DFT results

LiHfCoGe [F-43m]
functional: DFT (PBEsol)
atomic volume: 13.1 Å3/atom

MgPbZn2Se4 [I-42m]
functional: BEEF-vdW
harmonic average of the effective mass of holes over crystal directions: 0.818 mₑ

MgCo6GaC2 [Fm-3m]
functional: DFT (PBEsol)
elastic stiffness constant C44: 97.79 GPa
largest on-site spin moment: 0.171 Bohr magnetons
Poisson's ratio νH in the Hill approximation: 0.279
longitudinal sound speed in the polycrystalline material: 7.221 km s⁻¹
shear sound speed (polycrystalline): 3.998 km s⁻¹
ΘD (elastic): 612.0 K

Ca5Ga2P4 [Cmce]
functional: HSE06 hybrid DFT
remark: doubtful: it includes the strain energy of another functional's geometry
formation energy per atom: -0.91 eV atom⁻¹

CuAsN2 [Fdd2], I-42d ordering
functional: r2SCAN meta-GGA
length of lattice vector a: 6.512 Å
lattice parameter b: 6.512 Å
unit-cell parameter c: 8.413 Å
theoretical density: 6.200 g/cm^3
average distance from each atom to its closest neighbor: 1.882 Å

W2MoVTe8 [P3m1], biaxial ε∥ = +1.5%, (0001) plane
functional: rev-vdW-DF2
total magnetic moment per atom: 0.07 μB per atom

Ga7P5Sb2 [R3m]
functional: HSE06 hybrid DFT
calculated band gap: 0.46 eV

Mn2FePt2CoAl2 [P-4m2]
functional: TM
total magnetic moment per atom: 1.13 μB per atom

Ag2CuSbTe4 [I-42m]
functional: DFT (PBEsol)
formation energy per atom: 0.02 eV atom⁻¹

K2FeRuO6 [R3m]
functional: r2SCAN meta-GGA
total magnetic moment per atom: 0.18 μB per atom

Sc3HfZn4 [P4/mmm]
functional: HSE03+SOC
atomic volume: 18.7 Å3/atom

Mg2Hg3Zn2Te7 [R3m], -1.5% biaxial strain in the (10-10) plane
functional: HSE06 hybrid DFT
calculated minimum direct band gap: 0.921 eV

VHfS4 [I-4]
functional: HSE06 hybrid DFT
calculated band gap: 1.60 eV

Si4Ge3Sn [Cmm2]
functional: MACE-MPA-0 (machine-learned potential)
formation energy per atom: 0.06 eV atom⁻¹

Au2AlGaO4 [R-3m]
functional: HSE06 hybrid DFT
elastic stiffness constant C33: 499.9 GPa
elastic stiffness constant C44: 33.71 GPa
Poisson's ratio νH in the Hill approximation: 0.332
longitudinal sound speed in the polycrystalline material: 5.288 km s⁻¹
shear sound speed (polycrystalline): 2.654 km s⁻¹
ΘD (elastic): 391.7 K

PuO [R-3m], +0.8% uniaxial strain along [1-100]
functional: MACE-MPA-0 (machine-learned potential)
atomic volume: 15.3 Å3/atom

C6H7NO3 [P2_1/m]
functional: SG4
remark: doubtful
harmonic average of the effective mass of holes over crystal directions: 3.127 mₑ

LaInZnTeSe2 [Pm]
functional: DD-r2SCANH
calculated band gap: 1.69 eV

Ta9Ir [C2/m], uniaxial [010] strain of -1%
functional: N12
electronic density of states near the Fermi level (within about 0.2 eV): 0.919 states/eV per atom

Heusler FeCo2In
functional: HSE06 hybrid DFT
bulk modulus B: 110 GPa

CdS [P4_2/mnm]
functional: DFT (PBEsol)
elastic stiffness constant C33: 97.33 GPa
elastic stiffness constant C44: 13.14 GPa
Poisson's ratio νH in the Hill approximation: 0.412
expt.: CdS (hexagonal, P63mc): Poisson's ratio 0.38 (293 K, polycrystal average from single-crystal data)

ScAgCu2F8 [I-4], +1.2% biaxial strain in the (001) plane
functional: r2SCAN+D3(BJ)-ATM
total magnetic moment per atom: 0.17 μB per atom

IrCoAl2 [P4/mmm]
functional: DFT (PBEsol)
formation energy per atom: -0.79 eV atom⁻¹

WAlO4 [C2/m], biaxial ε∥ = -1.2%, (001) plane
functional: DFT (PBEsol)
atomic volume: 9.8 Å3/atom
expt.: unstrained WAlO4 (C2/m): volume 9.78 Å³/atom (diffraction)